DFT results

| compound | space group | experimental value | functional | average volume per atom [Å^3/atom] |
|---|---|---|---|---|
| tetragonal cobalt nickel zirconium phosphide (CoNi2Zr4P8) | P-4m2, no. 115 | - | PBE | 15.2 |
| cubic Ti (titanium) | Im-3m, no. 229 | volume = 17.68 Å³/atom (298 K, diffraction) | PBE | 17.3 |